Relaxed structures from a DFT study of Ir on Mo's site in MoS2 (P63/mmc)

They can include metastable forms and reference structures, such as a clean host or a free molecule. Learned potentials proposed many of the starting structures, and made any amorphous part.

A periodic cell (IrMo17S36, atomic moments summing to 0.9 μB), relaxed in r2SCAN+rVV10 with forces of up to 0.14 eV/Å left:
54
Lattice="9.5196 0 0 4.7598 8.2442 0 0 0 12.4361" pbc="T T T"
S 1.777 0.756 1.402
S 4.777 0.888 1.547
S 7.846 0.885 1.477
S 4.756 6.359 1.538
S 3.105 3.659 1.6
S 6.348 3.68 1.596
S 8 6.319 1.56
S 11.089 6.348 1.582
S 9.485 3.543 1.752
Ir 9.644 1.424 2.842
Mo 3.159 1.774 3.089
Mo 6.294 1.848 3.107
Mo 4.73 4.555 3.127
Mo 6.413 7.268 3.053
Mo 9.53 7.306 3.127
Mo 12.68 7.329 3.073
Mo 7.896 4.6 3.225
Mo 11.052 4.577 3.219
S 8.006 1.013 4.54
S 1.592 0.863 4.583
S 4.764 6.424 4.628
S 4.753 0.898 4.663
S 3.142 3.622 4.692
S 6.3 3.646 4.713
S 7.93 6.456 4.708
S 11.149 6.468 4.682
S 9.492 3.933 4.892
S 3.171 1.818 7.766
S 6.345 1.819 7.766
S 9.519 1.819 7.768
S 4.756 4.57 7.766
S 7.928 4.568 7.766
S 11.105 4.569 7.763
S 6.343 7.317 7.768
S 9.519 7.317 7.766
S 12.692 7.318 7.766
Mo 1.59 0.907 9.323
Mo 4.764 0.907 9.32
Mo 7.937 0.908 9.322
Mo 3.175 3.657 9.319
Mo 6.348 3.656 9.32
Mo 9.523 3.657 9.316
Mo 4.762 6.404 9.32
Mo 7.936 6.402 9.318
Mo 11.11 6.403 9.319
S 3.174 1.822 10.872
S 6.344 1.821 10.872
S 9.519 1.821 10.874
S 4.756 4.567 10.873
S 7.933 4.565 10.871
S 11.102 4.567 10.872
S 6.346 7.31 10.871
S 9.518 7.312 10.872
S 12.69 7.314 10.873

A periodic cell (IrMo37S76, atomic moments summing to 0.8 μB), relaxed in r2SCAN+rVV10:
114
Lattice="-11.1062 -8.2442 0 1.5866 -13.7404 0 -3.1732 -5.4962 12.4361" pbc="T T T"
S -7.916 -21.166 1.486
S -6.389 -18.343 1.547
S -9.546 -18.208 1.546
S -4.758 -15.587 1.547
S -1.599 -15.596 1.529
S -9.508 -12.84 1.541
S -6.319 -12.833 1.541
S -3.132 -12.834 1.547
S -11.121 -10.157 1.528
S -7.915 -10.119 1.513
S -4.751 -10.086 1.547
S -6.37 -7.351 1.535
S -3.2 -7.341 1.55
S -4.792 -4.597 1.546
S -1.621 -4.597 1.546
S -7.929 -15.55 1.552
S 0.122 -12.848 1.621
S -1.575 -10.081 1.568
S -0.026 -7.292 1.554
Mo -6.386 -20.193 3.074
Mo -7.964 -17.365 3.115
Mo -4.789 -17.422 3.1
Mo 0.014 -14.773 3.1
Mo -6.331 -14.654 3.102
Mo -3.162 -14.669 3.101
Mo -9.524 -14.642 3.108
Mo -11.113 -11.953 3.099
Mo -7.91 -11.921 3.097
Mo -4.734 -11.917 3.1
Mo -1.558 -11.931 3.113
Mo -9.53 -9.28 3.065
Mo -6.359 -9.18 3.092
Mo -3.178 -9.166 3.11
Mo -0.006 -9.087 3.134
Mo -4.794 -6.427 3.102
Mo -1.623 -6.408 3.108
Mo -3.207 -3.676 3.103
Ir -9.651 -19.811 3.205
S -8.069 -21.079 4.524
S -6.381 -18.359 4.647
S 0.059 -12.849 4.632
S -6.396 -7.349 4.645
S -3.208 -18.337 4.658
S -4.759 -15.588 4.655
S -1.598 -15.596 4.675
S -11.136 -15.511 4.677
S -7.919 -15.538 4.663
S -9.505 -12.829 4.661
S -6.322 -12.827 4.657
S -3.149 -12.838 4.659
S -11.103 -10.145 4.652
S -7.935 -10.098 4.659
S -4.765 -10.087 4.654
S -1.593 -10.084 4.668
S -3.208 -7.338 4.664
S -1.619 -4.588 4.661
S -9.533 -18.124 4.765
S -11.105 -22.899 7.767
S -6.347 -20.152 7.767
S -9.518 -20.148 7.767
S -11.108 -17.4 7.772
S -7.929 -17.401 7.772
S -4.759 -17.404 7.769
S -1.585 -17.404 7.768
S -12.693 -14.655 7.771
S -9.519 -14.655 7.772
S -6.345 -14.656 7.77
S -3.173 -14.656 7.768
S -11.106 -11.909 7.769
S -7.933 -11.908 7.769
S -4.76 -11.908 7.767
S -1.585 -11.907 7.766
S -9.52 -9.157 7.766
S -6.346 -9.158 7.766
S -3.172 -9.159 7.768
S -4.76 -6.412 7.769
Mo -9.519 -23.817 9.322
Mo -11.106 -21.067 9.322
Mo -7.933 -21.068 9.323
Mo -12.693 -18.321 9.324
Mo -9.519 -18.319 9.325
Mo -6.345 -18.321 9.325
Mo -3.172 -18.32 9.324
Mo -11.107 -15.571 9.328
Mo -7.932 -15.572 9.328
Mo -4.759 -15.573 9.325
Mo -1.586 -15.572 9.322
Mo -12.693 -12.824 9.326
Mo -9.52 -12.824 9.326
Mo -6.346 -12.824 9.324
Mo -3.173 -12.824 9.322
Mo -7.934 -10.075 9.322
Mo -4.761 -10.077 9.322
Mo -6.347 -7.328 9.324
Mo -3.174 -7.329 9.325
S -11.105 -22.899 10.878
S -7.933 -22.9 10.878
S -12.692 -20.152 10.879
S -9.519 -20.151 10.879
S -6.346 -20.152 10.88
S -11.106 -17.405 10.88
S -7.931 -17.404 10.882
S -4.756 -17.405 10.882
S -1.586 -17.402 10.88
S -12.694 -14.656 10.882
S -9.519 -14.654 10.883
S -6.344 -14.655 10.881
S -3.172 -14.654 10.879
S -11.106 -11.906 10.881
S -7.932 -11.906 10.88
S -4.759 -11.907 10.879
S -6.346 -9.16 10.878
S -3.174 -9.162 10.879
S -4.76 -6.41 10.881

A periodic cell (IrMo37S76, atomic moments summing to 0.9 μB), relaxed in r2SCAN+rVV10:
114
Lattice="-11.1062 -8.2442 0 1.5866 -13.7404 0 -3.1732 -5.4962 12.4361" pbc="T T T"
S -9.332 -7.458 1.4
S -1.606 -15.592 1.537
S -0.072 -12.854 1.479
S -9.517 -12.847 1.549
S -3.187 -12.84 1.542
S -11.103 -10.111 1.517
S -7.867 -10.147 1.521
S -6.409 -18.323 1.599
S -7.953 -15.617 1.606
S -4.768 -15.606 1.562
S -6.337 -12.858 1.552
S -4.733 -10.091 1.556
S -1.561 -10.053 1.603
S -6.308 -7.346 1.554
S -3.169 -7.334 1.567
S 0.004 -7.345 1.598
S -4.777 -4.587 1.564
S -1.597 -4.585 1.551
S -9.549 -18.426 1.753
Ir -9.388 -20.543 2.848
Mo -9.45 -9.217 3.044
Mo -6.337 -20.203 3.093
Mo -4.777 -17.428 3.129
Mo -6.339 -14.67 3.118
Mo -3.174 -14.671 3.107
Mo -0.012 -14.658 3.063
Mo -9.523 -14.643 3.14
Mo -11.105 -11.915 3.093
Mo -7.921 -11.937 3.103
Mo -4.756 -11.927 3.111
Mo -1.637 -11.898 3.11
Mo -6.326 -9.19 3.102
Mo -3.174 -9.159 3.133
Mo -4.754 -6.415 3.119
Mo -1.597 -6.396 3.123
Mo -3.179 -3.66 3.108
Mo -7.979 -17.401 3.227
Mo -0.019 -9.11 3.232
S 0.061 -12.741 4.549
S -7.925 -21.112 4.576
S -11.095 -10.066 4.616
S -6.368 -18.366 4.698
S -3.174 -18.325 4.675
S -4.755 -15.593 4.673
S -1.566 -15.558 4.653
S -11.132 -15.494 4.712
S -7.921 -15.526 4.702
S -9.523 -12.805 4.672
S -6.34 -12.841 4.668
S -3.179 -12.848 4.672
S -7.916 -10.107 4.653
S -4.761 -10.098 4.673
S -1.611 -10.089 4.711
S -6.338 -7.352 4.657
S -3.176 -7.323 4.683
S -1.59 -4.56 4.664
S -9.549 -18.047 4.907
S -11.106 -22.896 7.768
S -6.348 -20.152 7.771
S -9.519 -20.149 7.772
S -11.109 -17.403 7.774
S -7.929 -17.402 7.774
S -4.759 -17.402 7.774
S -1.585 -17.403 7.773
S -12.693 -14.655 7.772
S -9.517 -14.656 7.772
S -6.343 -14.655 7.774
S -3.171 -14.655 7.773
S -11.105 -11.906 7.769
S -7.931 -11.907 7.771
S -4.758 -11.908 7.773
S -1.584 -11.908 7.772
S -9.519 -9.156 7.769
S -6.346 -9.159 7.77
S -3.172 -9.16 7.772
S -4.76 -6.41 7.772
Mo -9.52 -23.814 9.323
Mo -11.105 -21.068 9.329
Mo -7.934 -21.068 9.328
Mo -12.693 -18.321 9.33
Mo -9.519 -18.319 9.326
Mo -6.346 -18.32 9.329
Mo -3.172 -18.32 9.329
Mo -11.105 -15.573 9.326
Mo -7.93 -15.572 9.329
Mo -4.758 -15.571 9.329
Mo -1.585 -15.571 9.327
Mo -12.691 -12.824 9.328
Mo -9.518 -12.823 9.325
Mo -6.345 -12.823 9.329
Mo -3.172 -12.825 9.329
Mo -7.934 -10.075 9.326
Mo -4.76 -10.077 9.327
Mo -6.347 -7.329 9.326
Mo -3.174 -7.329 9.326
S -11.106 -22.9 10.884
S -7.934 -22.9 10.882
S -12.691 -20.152 10.886
S -9.519 -20.15 10.885
S -6.346 -20.152 10.883
S -11.105 -17.404 10.883
S -7.932 -17.403 10.884
S -4.759 -17.402 10.883
S -1.583 -17.403 10.885
S -12.692 -14.659 10.878
S -9.518 -14.654 10.881
S -6.344 -14.654 10.886
S -3.169 -14.656 10.886
S -11.102 -11.903 10.878
S -7.932 -11.906 10.882
S -4.758 -11.907 10.885
S -6.347 -9.16 10.881
S -3.175 -9.16 10.882
S -4.76 -6.413 10.881

A periodic cell (IrMo17S36, atomic moments summing to 0.9 μB), relaxed in r2SCAN+rVV10:
54
Lattice="9.5196 0 0 4.7598 8.2442 0 0 0 12.4361" pbc="T T T"
S 1.697 0.851 1.5
S 4.778 0.906 1.541
S 6.283 3.702 1.543
S 7.947 6.402 1.534
S 11.095 6.421 1.524
S 7.992 1 1.635
S 9.482 3.571 1.631
S 3.139 3.667 1.562
S 4.747 6.444 1.564
Ir 9.739 1.699 3.109
Mo 3.197 1.808 3.109
Mo 6.267 1.903 3.11
Mo 4.722 4.599 3.109
Mo 7.825 4.606 3.109
Mo 11.094 4.629 3.109
Mo 6.39 7.312 3.109
Mo 9.53 7.31 3.109
Mo 12.65 7.311 3.108
S 7.993 1 4.582
S 9.483 3.57 4.585
S 1.697 0.851 4.718
S 4.777 0.904 4.677
S 3.139 3.667 4.656
S 6.284 3.702 4.676
S 4.746 6.443 4.654
S 7.947 6.402 4.683
S 11.097 6.421 4.693
S 3.172 1.835 7.773
S 6.344 1.835 7.772
S 9.518 1.833 7.772
S 4.754 4.583 7.772
S 7.93 4.58 7.772
S 11.101 4.582 7.77
S 6.343 7.328 7.774
S 9.517 7.331 7.773
S 12.688 7.332 7.771
Mo 1.587 0.921 9.326
Mo 4.762 0.922 9.327
Mo 7.934 0.923 9.326
Mo 3.171 3.671 9.326
Mo 6.345 3.671 9.327
Mo 9.52 3.667 9.326
Mo 4.757 6.419 9.326
Mo 7.934 6.416 9.326
Mo 11.106 6.418 9.326
S 3.171 1.835 10.88
S 6.345 1.835 10.881
S 9.518 1.832 10.88
S 4.753 4.583 10.88
S 7.931 4.579 10.881
S 11.1 4.581 10.882
S 6.343 7.328 10.879
S 9.517 7.33 10.879
S 12.688 7.332 10.882

A periodic cell (IrMo17S36, charge +2, net moment 1 μB), relaxed in HSE06:
54
Lattice="9.5196 0 0 4.7598 8.2442 0 0 0 12.4361" pbc="T T T"
S 9.518 3.758 1.545
S 1.505 0.913 1.627
S 4.757 0.924 1.577
S 8.015 0.918 1.625
S 3.163 3.642 1.573
S 6.36 3.643 1.571
S 4.757 6.357 1.561
S 7.936 6.421 1.552
S 11.101 6.428 1.562
Mo 3.161 1.816 3.112
Mo 6.351 1.818 3.111
Ir 9.517 2.023 3.111
Mo 4.758 4.544 3.109
Mo 7.942 4.608 3.11
Mo 11.091 4.603 3.109
Mo 6.337 7.241 3.108
Mo 9.512 7.339 3.11
Mo 12.699 7.253 3.106
S 1.506 0.911 4.596
S 4.758 0.923 4.644
S 8.015 0.914 4.594
S 3.163 3.645 4.647
S 6.361 3.644 4.649
S 9.518 3.757 4.674
S 4.756 6.355 4.655
S 7.935 6.422 4.667
S 11.103 6.428 4.656
S 3.174 1.826 7.795
S 6.348 1.826 7.795
S 9.521 1.831 7.797
S 4.761 4.576 7.796
S 7.935 4.579 7.795
S 11.107 4.578 7.795
S 6.348 7.326 7.795
S 9.52 7.326 7.796
S 12.695 7.325 7.795
Mo 1.591 0.917 9.328
Mo 4.765 0.916 9.329
Mo 7.939 0.917 9.327
Mo 3.178 3.664 9.327
Mo 6.353 3.664 9.326
Mo 9.525 3.667 9.327
Mo 4.766 6.414 9.328
Mo 7.938 6.415 9.328
Mo 11.112 6.415 9.326
S 3.173 1.828 10.861
S 6.349 1.828 10.86
S 9.52 1.831 10.858
S 4.761 4.575 10.857
S 7.933 4.579 10.859
S 11.108 4.579 10.859
S 6.347 7.327 10.86
S 9.521 7.325 10.86
S 12.693 7.326 10.859

A periodic cell (IrMo17S36, charge +1), relaxed in HSE06:
54
Lattice="9.5196 0 0 4.7598 8.2442 0 0 0 12.4361" pbc="T T T"
S 9.521 3.804 1.526
S 1.464 0.912 1.65
S 4.755 0.928 1.575
S 3.15 3.633 1.58
S 6.374 3.633 1.581
S 4.757 6.317 1.555
S 7.929 6.435 1.553
S 11.104 6.443 1.557
S 8.058 0.912 1.651
Mo 3.153 1.805 3.11
Mo 6.36 1.805 3.109
Ir 9.519 2.109 3.109
Mo 4.758 4.523 3.11
Mo 7.958 4.629 3.109
Mo 11.08 4.622 3.109
Mo 6.299 7.204 3.109
Mo 12.728 7.213 3.108
Mo 9.511 7.351 3.109
S 1.465 0.91 4.569
S 4.756 0.927 4.643
S 8.058 0.912 4.567
S 3.15 3.632 4.64
S 6.375 3.633 4.638
S 9.521 3.804 4.692
S 4.757 6.317 4.662
S 7.929 6.435 4.666
S 11.105 6.443 4.661
S 3.173 1.826 7.793
S 6.348 1.825 7.793
S 9.521 1.83 7.795
S 4.761 4.572 7.795
S 7.933 4.577 7.795
S 11.109 4.577 7.795
S 6.347 7.326 7.794
S 9.521 7.326 7.795
S 12.695 7.325 7.794
Mo 1.59 0.916 9.328
Mo 4.764 0.916 9.328
Mo 7.939 0.916 9.328
Mo 3.178 3.661 9.328
Mo 6.351 3.66 9.328
Mo 9.524 3.665 9.328
Mo 4.765 6.41 9.328
Mo 7.937 6.413 9.328
Mo 11.112 6.413 9.328
S 3.173 1.826 10.863
S 6.349 1.825 10.863
S 9.52 1.83 10.861
S 4.761 4.572 10.86
S 7.933 4.577 10.859
S 11.109 4.577 10.86
S 6.347 7.325 10.862
S 9.522 7.326 10.861
S 12.696 7.324 10.861

A periodic cell (IrMo17S36, net moment 1 μB), relaxed in HSE06 with forces of up to 0.13 eV/Å left:
54
Lattice="9.5196 0 0 4.7598 8.2442 0 0 0 12.4361" pbc="T T T"
S 4.761 0.903 1.544
S 9.519 3.804 1.521
S 3.153 3.631 1.585
S 6.368 3.635 1.586
S 4.76 6.329 1.561
S 7.928 6.431 1.56
S 11.107 6.434 1.563
S 1.473 0.933 1.662
S 8.044 0.928 1.662
Mo 3.207 1.79 3.109
Mo 6.312 1.796 3.11
Ir 9.511 2.101 3.109
Mo 4.756 4.526 3.109
Mo 7.943 4.623 3.109
Mo 11.096 4.615 3.109
Mo 6.305 7.218 3.109
Mo 12.724 7.22 3.108
Mo 9.512 7.346 3.109
S 1.473 0.932 4.557
S 8.044 0.927 4.557
S 3.153 3.631 4.634
S 6.369 3.636 4.632
S 4.76 0.902 4.675
S 9.518 3.803 4.697
S 4.76 6.329 4.657
S 7.928 6.431 4.659
S 11.108 6.434 4.656
S 3.173 1.826 7.793
S 6.349 1.826 7.793
S 9.521 1.83 7.794
S 4.761 4.573 7.794
S 7.933 4.577 7.795
S 11.109 4.577 7.794
S 6.346 7.326 7.793
S 9.521 7.326 7.795
S 12.696 7.325 7.793
Mo 1.59 0.916 9.328
Mo 4.764 0.916 9.328
Mo 7.939 0.916 9.328
Mo 3.178 3.661 9.328
Mo 6.351 3.661 9.328
Mo 9.524 3.664 9.328
Mo 4.765 6.41 9.327
Mo 7.937 6.413 9.328
Mo 11.112 6.413 9.327
S 3.173 1.827 10.863
S 6.349 1.826 10.863
S 9.521 1.83 10.862
S 4.761 4.573 10.862
S 7.933 4.577 10.86
S 11.109 4.577 10.861
S 6.346 7.325 10.862
S 9.522 7.325 10.861
S 12.696 7.324 10.862

A periodic cell (IrMo17S36, charge -1), relaxed in HSE06:
54
Lattice="9.5196 0 0 4.7598 8.2442 0 0 0 12.4361" pbc="T T T"
S 1.826 0.732 1.388
S 7.873 0.937 1.531
S 4.796 0.89 1.559
S 3.073 3.654 1.621
S 6.299 3.708 1.614
S 8.016 6.298 1.584
S 4.744 6.383 1.571
S 11.103 6.358 1.609
S 9.453 3.494 1.821
Ir 9.725 1.348 2.859
Mo 6.445 7.269 3.049
Mo 3.161 1.747 3.079
Mo 6.266 1.899 3.109
Mo 4.696 4.571 3.128
Mo 9.545 7.303 3.128
Mo 12.673 7.362 3.086
Mo 7.842 4.59 3.23
Mo 11.027 4.583 3.217
S 8.039 1.098 4.492
S 1.633 0.829 4.576
S 4.76 0.902 4.649
S 4.763 6.447 4.605
S 3.109 3.613 4.661
S 6.243 3.676 4.698
S 7.938 6.447 4.685
S 11.151 6.471 4.668
S 9.461 3.902 4.868
S 3.169 1.826 7.788
S 6.343 1.827 7.787
S 9.518 1.826 7.788
S 4.752 4.578 7.786
S 7.925 4.575 7.787
S 11.102 4.577 7.784
S 6.341 7.323 7.789
S 9.518 7.324 7.787
S 12.689 7.327 7.787
Mo 1.587 0.913 9.325
Mo 4.761 0.914 9.322
Mo 7.933 0.916 9.324
Mo 3.17 3.664 9.322
Mo 6.343 3.663 9.323
Mo 9.519 3.663 9.318
Mo 4.757 6.41 9.322
Mo 7.933 6.407 9.32
Mo 11.106 6.409 9.322
S 3.173 1.83 10.855
S 6.342 1.829 10.857
S 9.517 1.829 10.859
S 4.752 4.575 10.858
S 7.93 4.572 10.856
S 11.098 4.574 10.858
S 6.343 7.316 10.854
S 9.516 7.32 10.856
S 12.688 7.323 10.858

A periodic cell (IrMo17S36, charge -2, net moment 1 μB), relaxed in HSE06:
54
Lattice="9.5196 0 0 4.7598 8.2442 0 0 0 12.4361" pbc="T T T"
S 1.812 0.745 1.405
S 4.781 0.876 1.544
S 7.818 0.905 1.501
S 3.101 3.654 1.622
S 6.327 3.709 1.618
S 8.016 6.294 1.587
S 4.75 6.386 1.572
S 11.088 6.358 1.585
S 9.491 3.446 1.864
Ir 9.643 1.261 2.85
Mo 3.199 1.766 3.078
Mo 6.243 1.879 3.097
Mo 4.716 4.581 3.126
Mo 6.445 7.269 3.054
Mo 9.542 7.302 3.128
Mo 12.646 7.343 3.078
Mo 7.875 4.587 3.232
Mo 11.065 4.631 3.219
S 7.997 1.065 4.491
S 1.631 0.865 4.561
S 4.761 6.45 4.605
S 4.757 0.894 4.658
S 3.141 3.609 4.652
S 6.267 3.672 4.685
S 7.941 6.446 4.686
S 11.143 6.482 4.691
S 9.487 3.862 4.868
S 3.173 1.823 7.783
S 6.347 1.824 7.783
S 9.521 1.822 7.782
S 4.757 4.576 7.779
S 7.931 4.571 7.778
S 11.106 4.572 7.776
S 6.344 7.32 7.784
S 9.521 7.32 7.781
S 12.694 7.324 7.782
Mo 1.591 0.91 9.321
Mo 4.764 0.911 9.319
Mo 7.937 0.913 9.321
Mo 3.174 3.661 9.318
Mo 6.348 3.66 9.319
Mo 9.523 3.659 9.313
Mo 4.761 6.407 9.318
Mo 7.936 6.403 9.316
Mo 11.109 6.404 9.316
S 3.176 1.827 10.853
S 6.347 1.827 10.854
S 9.521 1.825 10.857
S 4.757 4.573 10.855
S 7.935 4.569 10.853
S 11.103 4.571 10.855
S 6.348 7.314 10.853
S 9.52 7.316 10.852
S 12.691 7.319 10.855

A periodic cell (IrMo17S36, charge -3), relaxed in HSE06:
54
Lattice="9.5196 0 0 4.7598 8.2442 0 0 0 12.4361" pbc="T T T"
S 1.784 0.837 1.447
S 4.764 0.882 1.511
S 7.745 0.872 1.454
S 3.147 3.702 1.61
S 6.356 3.723 1.608
S 7.996 6.326 1.583
S 11.056 6.337 1.576
S 4.766 6.422 1.565
S 9.514 3.424 1.89
Ir 9.526 1.202 2.847
Mo 3.277 1.85 3.079
Mo 6.222 1.876 3.079
Mo 4.749 4.617 3.119
Mo 6.447 7.321 3.058
Mo 9.526 7.316 3.123
Mo 12.602 7.329 3.061
Mo 7.9 4.61 3.226
Mo 11.11 4.622 3.214
S 1.608 0.977 4.517
S 7.923 1.018 4.5
S 4.762 6.486 4.601
S 4.762 0.903 4.677
S 3.193 3.667 4.66
S 6.298 3.681 4.671
S 7.929 6.475 4.684
S 11.126 6.472 4.685
S 9.507 3.858 4.856
S 3.173 1.844 7.765
S 6.349 1.844 7.766
S 9.519 1.842 7.759
S 4.762 4.599 7.758
S 7.933 4.591 7.757
S 11.11 4.591 7.754
S 6.345 7.342 7.766
S 9.523 7.341 7.76
S 12.695 7.341 7.76
Mo 1.587 0.932 9.303
Mo 4.765 0.931 9.302
Mo 7.938 0.929 9.304
Mo 3.176 3.683 9.3
Mo 6.352 3.68 9.301
Mo 9.525 3.679 9.293
Mo 4.761 6.429 9.302
Mo 7.938 6.423 9.297
Mo 11.111 6.422 9.297
S 3.175 1.848 10.837
S 6.349 1.848 10.838
S 9.52 1.845 10.842
S 4.761 4.594 10.838
S 7.937 4.589 10.836
S 11.105 4.591 10.838
S 6.351 7.339 10.837
S 9.522 7.335 10.834
S 12.691 7.338 10.84

A periodic cell (IrMo17S36, charge -3), relaxed in HSE06 with forces of up to 0.15 eV/Å left:
54
Lattice="9.5196 0 0 4.7598 8.2442 0 0 0 12.4361" pbc="T T T"
S 1.811 0.773 1.394
S 4.775 0.895 1.527
S 7.811 0.922 1.485
S 3.108 3.672 1.603
S 6.329 3.729 1.6
S 8.014 6.318 1.565
S 4.755 6.411 1.556
S 11.081 6.371 1.568
S 9.488 3.467 1.834
Ir 9.637 1.271 2.839
Mo 6.452 7.294 3.039
Mo 3.2 1.791 3.066
Mo 6.235 1.896 3.079
Mo 4.72 4.604 3.108
Mo 9.537 7.321 3.11
Mo 12.643 7.362 3.059
Mo 7.879 4.608 3.21
Mo 11.062 4.637 3.198
S 7.983 1.071 4.476
S 1.634 0.882 4.553
S 4.755 0.911 4.643
S 3.146 3.632 4.638
S 4.762 6.473 4.585
S 6.271 3.691 4.666
S 7.942 6.463 4.671
S 11.138 6.493 4.666
S 9.488 3.884 4.835
S 3.166 1.839 7.779
S 6.349 1.846 7.785
S 9.523 1.842 7.786
S 4.759 4.596 7.781
S 7.923 4.588 7.779
S 11.109 4.593 7.784
S 6.345 7.341 7.785
S 9.523 7.337 7.784
S 12.686 7.339 7.779
Mo 1.59 0.93 9.315
Mo 4.761 0.931 9.311
Mo 7.941 0.925 9.315
Mo 3.178 3.679 9.311
Mo 6.347 3.683 9.312
Mo 9.521 3.685 9.309
Mo 4.757 6.43 9.311
Mo 7.938 6.418 9.31
Mo 11.111 6.422 9.312
S 3.171 1.843 10.84
S 6.345 1.847 10.836
S 9.523 1.846 10.843
S 4.759 4.593 10.841
S 7.928 4.585 10.845
S 11.105 4.59 10.841
S 6.347 7.334 10.835
S 9.521 7.336 10.838
S 12.685 7.334 10.846

A periodic cell (IrMo17S36, charge +3), relaxed in HSE06:
54
Lattice="9.5196 0 0 4.7598 8.2442 0 0 0 12.4361" pbc="T T T"
S 1.529 0.912 1.621
S 4.757 0.92 1.58
S 7.997 0.924 1.621
S 3.167 3.645 1.577
S 6.356 3.649 1.575
S 9.515 3.731 1.565
S 4.76 6.379 1.565
S 7.939 6.418 1.554
S 11.1 6.419 1.564
Mo 3.167 1.816 3.116
Mo 6.341 1.819 3.116
Ir 9.522 1.969 3.122
Mo 4.757 4.56 3.11
Mo 7.931 4.612 3.114
Mo 11.098 4.601 3.113
Mo 6.348 7.253 3.108
Mo 9.513 7.333 3.113
Mo 12.689 7.268 3.103
S 1.533 0.906 4.614
S 7.991 0.915 4.607
S 3.167 3.654 4.648
S 4.758 0.921 4.651
S 6.353 3.653 4.651
S 9.516 3.734 4.664
S 4.754 6.376 4.652
S 7.934 6.423 4.671
S 11.104 6.425 4.657
S 3.174 1.826 7.796
S 6.346 1.825 7.795
S 9.52 1.83 7.797
S 4.76 4.58 7.796
S 7.936 4.58 7.795
S 11.105 4.578 7.794
S 6.348 7.326 7.794
S 9.518 7.327 7.796
S 12.694 7.326 7.793
Mo 1.592 0.918 9.323
Mo 4.765 0.917 9.326
Mo 7.938 0.919 9.322
Mo 3.179 3.667 9.321
Mo 6.354 3.666 9.319
Mo 9.525 3.668 9.32
Mo 4.764 6.418 9.324
Mo 7.938 6.416 9.324
Mo 11.111 6.416 9.32
S 9.519 1.832 10.848
S 4.761 4.578 10.847
S 7.932 4.58 10.85
S 11.107 4.582 10.849
S 12.689 7.33 10.849
S 3.171 1.829 10.852
S 6.348 1.831 10.851
S 6.346 7.33 10.851
S 9.521 7.324 10.851

A periodic cell (IrMo17S36, charge -1, net moment 2 μB), relaxed in HSE06:
54
Lattice="9.5196 0 0 4.7598 8.2442 0 0 0 12.4361" pbc="T T T"
S 1.749 0.805 1.457
S 7.773 0.838 1.455
S 4.758 0.882 1.555
S 3.134 3.673 1.623
S 6.373 3.685 1.624
S 7.984 6.331 1.59
S 11.059 6.341 1.588
S 4.763 6.379 1.565
S 9.509 3.497 1.821
Ir 9.524 1.335 2.834
Mo 3.211 1.811 3.092
Mo 6.286 1.826 3.091
Mo 4.75 4.58 3.128
Mo 6.406 7.295 3.065
Mo 9.519 7.311 3.131
Mo 12.639 7.311 3.066
Mo 7.923 4.611 3.232
Mo 11.09 4.615 3.223
S 1.579 0.938 4.539
S 7.952 0.97 4.526
S 4.759 6.443 4.61
S 4.757 0.9 4.654
S 3.177 3.637 4.67
S 6.32 3.643 4.677
S 7.92 6.471 4.691
S 11.129 6.476 4.682
S 9.512 3.902 4.872
S 3.171 1.827 7.788
S 6.347 1.827 7.788
S 9.519 1.826 7.789
S 4.759 4.578 7.787
S 7.93 4.575 7.787
S 11.107 4.576 7.786
S 6.344 7.326 7.789
S 9.52 7.324 7.788
S 12.694 7.326 7.788
Mo 1.589 0.915 9.326
Mo 4.763 0.914 9.323
Mo 7.936 0.915 9.326
Mo 3.176 3.664 9.323
Mo 6.349 3.663 9.323
Mo 9.522 3.663 9.319
Mo 4.762 6.41 9.323
Mo 7.936 6.409 9.321
Mo 11.109 6.409 9.322
S 3.175 1.83 10.856
S 6.345 1.83 10.857
S 9.52 1.829 10.861
S 4.759 4.575 10.859
S 7.935 4.573 10.858
S 11.103 4.574 10.858
S 6.347 7.319 10.857
S 9.519 7.32 10.856
S 12.692 7.321 10.858

A periodic cell (IrMo17S36, charge +1, net moment 2 μB), relaxed in HSE06 with forces of up to 0.11 eV/Å left:
54
Lattice="9.5196 0 0 4.7598 8.2442 0 0 0 12.4361" pbc="T T T"
S 7.94 6.419 1.545
S 1.601 0.88 1.571
S 4.766 0.913 1.562
S 8.016 0.964 1.638
S 3.154 3.656 1.57
S 6.326 3.671 1.563
S 9.494 3.699 1.57
S 4.755 6.393 1.562
S 11.102 6.421 1.558
Mo 3.178 1.813 3.104
Mo 6.31 1.856 3.105
Ir 9.651 1.909 3.103
Mo 4.739 4.568 3.104
Mo 7.88 4.622 3.104
Mo 11.09 4.598 3.103
Mo 6.354 7.264 3.103
Mo 9.517 7.327 3.104
Mo 12.693 7.281 3.102
S 1.601 0.879 4.638
S 4.765 0.912 4.647
S 8.017 0.963 4.569
S 3.153 3.656 4.638
S 6.327 3.671 4.646
S 9.494 3.698 4.636
S 4.754 6.392 4.645
S 11.103 6.421 4.648
S 7.939 6.419 4.662
S 3.172 1.83 7.792
S 6.345 1.83 7.792
S 9.518 1.831 7.794
S 4.757 4.579 7.793
S 7.931 4.579 7.792
S 11.104 4.58 7.791
S 6.345 7.327 7.793
S 9.518 7.328 7.792
S 12.691 7.329 7.791
Mo 1.589 0.919 9.326
Mo 4.762 0.919 9.326
Mo 7.935 0.919 9.325
Mo 3.174 3.666 9.325
Mo 6.348 3.666 9.325
Mo 9.522 3.667 9.325
Mo 4.761 6.415 9.326
Mo 7.935 6.415 9.325
Mo 11.108 6.416 9.325
S 3.172 1.831 10.86
S 6.345 1.831 10.86
S 9.518 1.832 10.857
S 4.757 4.579 10.858
S 7.931 4.58 10.858
S 11.104 4.58 10.859
S 6.345 7.327 10.859
S 9.519 7.327 10.859
S 12.69 7.328 10.859
